Calculated properties

Crystal  Symmetry  Case  Functional  Remark  Result  measured
CoPtCu  P3m1  -  MACE-MPA-0 (machine-learned potential)  -  G_Hill 73.47 GPa; E_VRH 194.5 GPa; stiffness matrix element C11 319.3 GPa; stiffness matrix element C12 138.0 GPa; stiffness matrix element C13 109.9 GPa; stiffness matrix element C33 305.9 GPa  -
Ga2AlN3  Imm2  -  revPBE  doubtful: it includes the strain energy of another functional's geometry  enthalpy of formation -0.6 eV/atom  -
vacancy-ordered double perovskite cesium chlorostannate  Fm-3m  -  PET-MAD-S 1.6 (machine-learned potential)  -  volume per atom 32 Å3/atom  volume = 30.78 Å³/atom (diffraction)
NdRh2Si2  I4/mmm  -  PBEsol  -  volume per atom 17 Å3/atom  volume = 16.59 Å³/atom (diffraction)
α-alane (aluminum trihydride)  -  (11-20) surface plane, 9.0 Å film  HSE06@PBE  doubtful: the step to a band edge, which was taken from another method's bands, may not hold here  ionization energy 7.3 eV  -
ordered Sn0.2Si0.8  Cm  Al_Sn (site 2 of 2), 1 in 6  PBE  doubtful: it includes the strain energy of another functional's geometry  substitution energy -0.1 eV  -
Ga4AlP5  Imm2  (100) surface, 7.8 Å film  PBE0@PBE  -  electron affinity 3.6 eV  -
MnFeNi (11-20)  P3m1  6.1 Å film  PBEsol  doubtful  surface energy per unit area 3.3 J/m^2  -
normal spinel magnesium aluminium oxide  -  -  PBEsol  -  volume per atom 10 Å3/atom  volume = 9.87 Å³/atom (diffraction)
chromic anhydride  Ama2  N_O (site 1 of 3), 4.17% N  optB88-vdW  -  net spin magnetization integrated over the cell 1 Bohr magnetons; largest local magnetic moment (spin contribution) 0.685 Bohr magnetons  -
Cd2HgS2Te (11-20)  P3m1  6.4 Å film  HSEsol  -  calculated E_g 2.1 eV  -
In3Al4P4As3  Cm  Te substituting for As (site 3 of 3), 1 in 9  PBE+D3(BJ)  doubtful  net spin magnetization integrated over the cell 0.334 Bohr magnetons; largest local magnetic moment (spin contribution) 0.014 Bohr magnetons  -
lithium aluminum diselenide  I-42d  -  r2SCAN  -  enthalpy of formation -1.3 eV/atom  -
cesium hexachlororhenate(IV)  Fm-3m  Te_Cl, 1 in 24  LDA  -  calculated largest gap near E_F 0.432 eV; calculated HOMO-LUMO gap 0.000 eV  -
TiCrC2 (11-20)  R-3m  4.4 Å film  MACE-MPA-0 (machine-learned potential)  -  surface energy per unit area 2.9 J/m^2  -
AlBN2  Cm  under -0.5% of biaxial strain in the (001) plane (on the ordered crystal's own axes)  PBE  -  lattice parameter a 11.34 Å; b lattice parameter 2.662 Å; c lattice constant 4.906 Å  -
CoCu2 (111)  Fm-3m  12.8 Å film  PBE  doubtful: the cells may differ in a second way, such as a distortion that only some of them made, so their differences needn't come from the stated change  mean nearest-neighbour (NN) spacing 2.362 Å; separation of the film's two opposite outermost atomic planes 9.265 Å; minimum nearest-neighbour distance 2.301 Å  -
AgBiMo2O8  I-4  Pb_Ag, 1 in 4  PBEsol  -  lattice parameter a 5.284 Å; c lattice constant 11.48 Å; mean dopant–neighbour distance over the 8 closest atoms 2.545 Å; change in cell volume per atom 1.695 %  -
SnGeSSe  Pm  2D sheet, 2 layers  LDA  doubtful  electron affinity 3.7 eV  -
MgIn2TiN4  P-6m2  -  PBE  -  volume per atom 14 Å3/atom  -
RbK5Cl6 (010)  C2/m  13.4 Å film  PBE  -  calculated E_g 4.4 eV  -
Hf3TaNb2N6  P3m1  -  LDA  -  density of electronic states g(E) within roughly 0.4 eV on either side of the Fermi level 0.298 states/eV per atom  -
LiInW2O6  Fm-3m  -  RPBE  -  density of electronic states g(E) within roughly 0.4 eV on either side of the Fermi level 0.241 states/eV per atom  -
GeSb2S4  -  2D sheet  PBE0@PBE  doubtful  electron affinity 5.4 eV  -
Ga3P2As (100)  I-4m2  3.9 Å film  HSE06@PBE  -  calculated minimum direct band gap 2.491 eV  -
CuPt-type GaAs0.5Sb0.5 (11-20)  -  8.3 Å film  LDA  doubtful: it includes the strain energy of another functional's geometry  surface energy per unit area 0.7 J/m^2  -
CoFe  R-3m  Cu_Fe, 1 in 16  PBEsol  -  density of electronic states g(E) within roughly 0.4 eV on either side of the Fermi level 1.144 states/eV per atom; spin polarization P close to the Fermi level -40.24 %; net spin magnetization integrated over the cell 63.09 Bohr magnetons; largest local magnetic moment (spin contribution) 2.454 Bohr magnetons  -
ordered In0.5Ga0.5N  P3m1  -  PBE  -  lattice parameter a 3.398 Å; c lattice constant 5.562 Å; mass per unit volume 6.346 g/cm^3; mean nearest-neighbour (NN) spacing 2.017 Å; mean bond length at the Ga site for 4-fold coordination 2.025 Å  -
NaCrSe2 (11-20)  R-3m  5.6 Å film  r2SCAN  -  net magnetic moment μ 0.8 Bohr magnetons per atom  -
TaMoC2  P-6m2  neutral Mo vacancy, 36-atom cell  r2SCAN  -  density of electronic states g(E) within roughly 0.4 eV on either side of the Fermi level 0.427 states/eV per atom  -
CaAl2Si2  P-3m1  (11-20) surface, 4.1 Å film  PBE+D4  doubtful: it includes the strain energy of another functional's geometry  surface energy per unit area 1.0 J/m^2  -
PdAu  -  (11-20)-oriented film, about 7 Å thick ({110} on the underlying cubic axes), with Pt for the outermost Pd  PBE  doubtful  density of electronic states g(E) within roughly 0.2 eV on either side of the Fermi level 0.956 states/eV per atom  -